First-principles data

Calculations on TiSiC2 (R3m) (biaxially strained by +1.5% in the (0001) plane, cell otherwise fixed) with DFT-PBE yield an energy relative to the unstrained structure of 6.963 meV/atom and an average in-plane stress (tensile positive) of 6.165 GPa.

With PET-OMat-S (machine-learned potential), we obtain for NaCl-type strontium telluride ((001)-plane biaxial strain: +0.8%) an atomic volume of 38.5 Å3/atom.

When BN (zinc blende (cubic), F-43m) at ambient pressure is measured, the highest zone-centre phonon is 1056 cm⁻¹ (Raman scattering). With DFT-PBE, we obtain for c-boron nitride (external pressure of 20 GPa) (remark: without LO-TO splitting) a highest-frequency Γ mode without LO–TO splitting of 1090 1/cm.

Experiment gives LaAl2Ge2 (P-3m1) a volume of 22.43 Å³/atom (diffraction). Calculations on LaAl2Ge2 (P-3m1) with DFT-PBEsol yield an atomic volume of 22.0 Å3/atom.

With PBEsol+SOC, we obtain for TiAl3-type TaGa3 ((001)-plane biaxial strain: +2.4%) a density of electronic states g(E) within roughly 0.2 eV on either side of the Fermi level of 0.229 states/eV per atom and a Fermi velocity averaged over the Fermi surface of 3.415 10⁵ m/s.

With DFT-PBE, we obtain for Ir (iridium) (external pressure of 12 GPa) a density of electronic states g(E) within roughly 0.2 eV on either side of the Fermi level of 0.919 states/eV per atom and a Fermi velocity averaged over the Fermi surface of 7.889 10⁵ m/s.

With PBE+D3(BJ), we obtain for gray antimony (Sb) (ε_[1-100] = -1%, uniaxial) an energy relative to the unstrained structure of 0.558 meV/atom and a σ (uniaxial, tension positive) of -0.581 GPa.

In experiments on CuI (F-43m), the band gap is 2.95 eV. Calculations on γ-CuI (F-43m) with GW (G0W0 from PBE) yield a calculated minimum vertical band gap of 1.779 eV.

Measurements on ZnO (P63mc) find an electron mass of 0.28 m_e (hexagonal (C6v), single crystal). Calculations on wurtzite ZnO (P63mc) with RPBE yield an effective mass of electrons of 0.17 m₀.

Experimentally, BP (F-43m) has an electron mass of 0.67 m_e (zincblende, 300 K). Calculations on c-boron phosphide with PBE+D3(BJ) yield an effective mass of electrons of 0.31 m₀.

Calculations on ZrVC2 (P4/mmm) with DFT-PBEsol yield an atomic volume of 10.8 Å3/atom.

Calculations on LiBPbO4 (I-4) (on the lattice of LiBGeO4) with HSE06@PBE yield a calculated band gap of 3.22 eV.

With PBE+D3, we obtain for MgZnSe2 (Cm) a harmonic average of the effective mass of holes over crystal directions of 0.389 m₀ and an excess enthalpy over a mechanical mixture of P63mc ZnSe and P63mc MgSe of 9.083 meV/atom.

With DFT-PBEsol, we obtain for PdMg (P4/mmm) a Debye temperature derived from elastic moduli of 327.2 K.

When Au (Fm-3m) at ambient pressure is measured, the electron–phonon coupling constant is 0.13 (femtosecond pump-probe reflectivity). With DFT-PBEsol, we obtain for Au (gold) (external pressure of 8 GPa) an e-ph coupling constant of 0.139 and an average distance an electron travels between collisions at room temperature of 43.73 nm.

Calculations on In4P3As (R3m) with DFT-PBEsol (remark: without LO-TO splitting) yield a highest-frequency Γ mode without LO–TO splitting of 324 1/cm.